{"compound": "Si2GeSn", "space_group": "P-4m2", "system": "-1.5% biaxial strain in the (001) plane", "method": "PBE", "energy relative to the unstrained cell [meV/atom]": 4.317, "mean in-plane stress, positive in tension [GPa]": -1.832}
{"compound": "tetragonal Lu₂VPO₈", "space_group": "I4̄m2", "method": "PET-OMAD-S (machine-learned potential)", "transverse speed of sound in a polycrystal [km/s]": 2.826, "elastic Debye temperature [K]": 409.7}
{"compound": "AlB2-type yttrium diboride", "method": "LDA", "lowest optical phonon at the zone centre (negative if imaginary) [cm⁻¹]": 360.2}
{"compound": "cubic NiBiSe", "space_group": "P2₁3", "system": "on the lattice of PtBiSe", "method": "PBEsol", "density of states within about 0.4 eV of the Fermi level [states/eV per atom]": 0.573}
{"compound": "hexagonal Au₂BiSn", "space_group": "P6̄m2", "method": "MACE-MPA-0 (machine-learned potential)", "elastic constant C44 [GPa]": 16.18, "Poisson's ratio (Hill average)": 0.414, "longitudinal speed of sound in a polycrystal [km/s]": 2.655, "transverse speed of sound in a polycrystal [km/s]": 1.014, "elastic Debye temperature [K]": 116.9}
{"compound": "rhombohedral HgZnSSe", "space_group": "R3m", "method": "PET-OMAD-S (machine-learned potential)", "shear modulus (Hill average) [GPa]": 20.83, "Young's modulus (Hill average) [GPa]": 55.85, "elastic constant C11 [GPa]": 85.50, "elastic constant C12 [GPa]": 39.47, "elastic constant C13 [GPa]": 41.90, "elastic constant C33 [GPa]": 113.3}
{"compound": "trigonal InAl₂P₃", "space_group": "P3m1", "method": "GW (G0W0 from LDA)", "calculated smallest direct gap [eV]": 2.558}
{"compound": "TiTaGe2", "space_group": "R-3m", "method": "PET-OMAD-S (machine-learned potential)", "elastic constant C44 [GPa]": 98.39, "Poisson's ratio (Hill average)": 0.305, "longitudinal speed of sound in a polycrystal [km/s]": 4.827, "transverse speed of sound in a polycrystal [km/s]": 2.556, "elastic Debye temperature [K]": 330.1}
{"compound": "Li2MgIn", "space_group": "Fm-3m", "method": "PBEsol", "density [g/cm³]": 3.490, "mean distance to the nearest neighbour [Å]": 2.870, "lattice constant a [Å]": 6.628, "mean distance from the In site to its 8 nearest neighbours [Å]": 2.870}
{"compound": "ZnSiN2", "space_group": "R3m", "method": "PBEsol", "hole mass (harmonic mean over directions) [m_e]": 0.581, "shear modulus (Hill average) [GPa]": 92.95, "Young's modulus (Hill average) [GPa]": 239.2, "elastic constant C11 [GPa]": 337.0, "elastic constant C12 [GPa]": 123.5}
{"compound": "cubic zirconium(IV) carbide", "system": "+3.38% shear strain between [110] and [001]", "method": "PBEsol", "mean distance to the nearest neighbour [Å]": 2.335, "shortest distance from Zr to its first shell of neighbours [Å]": 2.335, "longest distance from Zr to its first shell of neighbours [Å]": 2.335}
{"compound": "trigonal Ge₅Si", "space_group": "P3m1", "system": "+0.75% biaxial strain in the (11-20) plane", "method": "Tersoff (force field)", "volume [Å³ per atom]": 22.4}
{"compound": "hexagonal CuAl", "space_group": "P6₃/mmc", "method": "EAM (force field)", "remark": "doubtful: it relaxed to a cell whose proportions differ from the given one's by over 8%", "shear modulus (Hill average) [GPa]": 19.99, "Young's modulus (Hill average) [GPa]": 55.29, "elastic constant C11 [GPa]": 131.4, "elastic constant C12 [GPa]": 86.30, "elastic constant C13 [GPa]": 54.54, "elastic constant C33 [GPa]": 88.36, "experiment": "CuAl (body-centred orthorhombic): Young's modulus = 138 GPa"}
{"compound": "wurtzite beryllium monoxide", "space_group": "P6₃mc", "system": "at 12 GPa", "method": "Tersoff (force field)", "volume [Å³ per atom]": 7.0, "experiment": "BeO (P63mc) at ambient pressure: volume = 6.90 Å³/atom (diffraction)"}
{"compound": "tetragonal Zr₂Ag", "space_group": "I4/mmm", "system": "+1.5% biaxial strain in the (001) plane", "method": "AM05", "density of states within about 0.2 eV of the Fermi level [states/eV per atom]": 0.578, "mean Fermi velocity [10⁵ m/s]": 4.133, "energy relative to the unstrained cell [meV/atom]": 2.081, "mean in-plane stress, positive in tension [GPa]": 1.268}
{"compound": "tetragonal Ga₂AlP₂As", "space_group": "I4̄m2", "method": "LDA", "hole mass (harmonic mean over directions) [m_e]": 0.216, "shear modulus (Hill average) [GPa]": 48.11, "Young's modulus (Hill average) [GPa]": 121.7, "elastic constant C11 [GPa]": 160.5, "elastic constant C12 [GPa]": 35.36}
{"compound": "fcc copper", "system": "+1.6% biaxial strain in the (001) plane", "method": "RPBE", "density of states within about 0.2 eV of the Fermi level [states/eV per atom]": 0.301, "mean Fermi velocity [10⁵ m/s]": 11.16, "Drude plasma energy (mean over directions) [eV]": 8.930, "Drude plasma energy (in the basal plane) [eV]": 8.945, "Drude plasma energy (along c) [eV]": 8.899, "resistivity times mean free path, ρλ (mean over directions) [10⁻¹⁶ Ω m²]": 6.980, "experiment": "unstrained Cu (Fm-3m): plasma energy = 8.9 eV, plasma energy = 9.3 eV (bulk, Drude parameter), plasma energy = 9.3 eV (optical constants)"}
{"compound": "tetragonal InGaN₂", "space_group": "P4̄m2", "method": "PET-OMat-S (machine-learned potential)", "volume [Å³ per atom]": 13.8}
{"compound": "tetragonal MoSiAs", "space_group": "P4/nmm", "method": "PBEsol", "resistivity times mean free path, ρλ (in the basal plane) [10⁻¹⁶ Ω m²]": 12.28, "resistivity times mean free path, ρλ (along c) [10⁻¹⁶ Ω m²]": 12.44, "Poisson's ratio (Hill average)": 0.283, "longitudinal speed of sound in a polycrystal [km/s]": 6.375, "transverse speed of sound in a polycrystal [km/s]": 3.506, "elastic Debye temperature [K]": 470.9}
{"compound": "zinc-blende gallium monoarsenide", "system": "-2.4% uniaxial strain along [110]", "method": "rSCAN", "volume [Å³ per atom]": 22.6, "experiment": "unstrained GaAs (F-43m): volume = 22.59 Å³/atom (diffraction)"}
{"compound": "YVO4", "space_group": "I41/amd", "method": "PW91", "volume [Å³ per atom]": 13.6, "experiment": "volume = 13.28 Å³/atom (diffraction)"}
{"compound": "tetragonal Li₂CN₂ (dilithium cyanamide)", "space_group": "I4/mmm", "system": "+1.5% biaxial strain in the (001) plane", "method": "PBEsol", "calculated smallest direct gap [eV]": 3.609}
{"compound": "KF", "space_group": "Fm-3m", "method": "PBE0@PBE", "calculated smallest direct gap [eV]": 9.248, "experiment": "band gap = 10.9 eV (rocksalt, 80 K, direct, Γ15(3/2)-Γ1 interband threshold, optical absorption)"}
{"compound": "CdCl2", "space_group": "R-3m", "system": "+0.8% uniaxial strain along [11-20]", "method": "HSE06@PBE", "calculated band gap [eV]": 4.69, "experiment": "unstrained CdCl2 (R-3m): band gap = 6.4 eV (single crystal, near-normal-incidence reflectance)"}